Simulation summary

Ni5HfO4(BO3)2 (Pnma) by r2SCAN+U -> V/N 9.8 Å³ per atom [measured: volume = 9.78 Å³/atom (diffraction)]
Al11Ga3 (Immm, No. 71) by r2SCAN -> shortest Al–Al bond length 2.63 Å, distance between the nearest gallium and aluminum atoms 2.73 Å
Al2Ga2Sr (I4/mmm, No. 139) by r2SCAN -> imaginary dielectric function ε2 (interband only) at 0.5 eV 35, imaginary dielectric function ε2 (interband only) at 0.75 eV 19, imaginary dielectric function ε2 (interband only) at 1 eV 24, imaginary dielectric function ε2 (interband only) at 1.25 eV 21, imaginary dielectric function ε2 (interband only) at 1.5 eV 26, imaginary dielectric function ε2 (interband only) at 2 eV 24
C12H6O4S2 (P2_1/c, No. 14) by r2SCAN+rVV10 -> electron effective mass at 2° from the c axis 0.82 m_e, electron effective mass along b 1.4 m_e, electron effective mass m* along a direction tilted 2° from the reciprocal axis a* 29 m_e